First-principles data

| formula | space group | case | method | remark | result | experiment |
|---|---|---|---|---|---|---|
| GaAgLa6 | I4/mmm | - | HSEsol | - | computed band gap Eg 0.0 eV | - |
| Hg2ZnCd3S2Se4 | P1 | - | HSE | - | enthalpy of formation -0.6 eV/atom | - |
| PdLaP (11-20) surface | P63/mmc | thickness t = 4.2 Å | SG4 | - | computed lowest direct bandgap 0.565 eV | - |
| Al2In3As3Sb2 | Imm2 | - | HSE | - | lattice parameter a 4.334 Å; unit-cell edge length b 4.334 Å; c lattice constant 30.47 Å; density ρ 5.029 g cm⁻³; average nearest-neighbor distance ⟨dNN⟩ 2.611 Å; minimum interatomic distance 2.518 Å | - |
| CuAg2SbSe4 (100) surface | I-42m | thickness t = 11.5 Å | BEEF-vdW | - | electron work function 5.2 eV | - |
| H2MnOCl2 (100) surface | Pnma | thickness t = 8.9 Å | PBEsol+U | - | EA 2.2 eV | - |
| GaZn2Ir3 (010) surface | Cmmm | thickness t = 12.7 Å | r²SCAN | - | average nearest-neighbor distance ⟨dNN⟩ 2.578 Å; height difference between the highest and lowest nuclei in the film 10.91 Å; minimum interatomic distance 2.556 Å | - |
| M'-YTaO4 | P2/c | - | EV93 | - | computed max. energy gap near EF 4.332 eV; computed HOMO-LUMO gap 4.332 eV | optical gap 5.1 eV (at an unstated temperature, from absorption and luminescence, on a powder) |
| SnCaTeO6 (11-20) surface | P312 | thickness t = 7.9 Å | HSE | - | computed band gap Eg 3.2 eV | - |
| Al2B3P4As | R3m | - | HSE | - | computed lowest direct bandgap 2.252 eV | - |
| Zn11RhLa | P-1 | neutral Zn vacancy (next to 2 Rh and 8 Zn), simulation box of 26 atoms | HSEsol | - | average DOS within approximately ±0.4 eV of the Fermi level 0.347 states/eV per atom | - |
| Co3Cr | - | slab cut parallel to the (0001) plane, around 8 angstroms thick, outermost cobalt swapped out for iron | GGA-PBEsol | doubtful | net spin moment 0.7 Bohr magnetons per atom | - |
| Au | Fm-3m | Nb substituting for Au, 1 in 27 | r2SCAN+SOC | doubtful | energy of substitution 0.4 eV | - |
| AlGa4Sb5 | I-4m2 | Se on the Sb site (site 1 of 3), 1 out of 15 | HSE | doubtful: it includes the strain energy of another functional's geometry | energy of substitution 0.2 eV | - |
| Pd6ScLa | P4/mmm | - | r²SCAN | - | lattice parameter a 4.099 Å; c lattice constant 8.146 Å | - |
| 2H-tantalum disulfide | P63/mmc | Sb on the S site, 1 out of 16 | r2SCAN+D3(BJ) | - | energy of substitution 2.6 eV | - |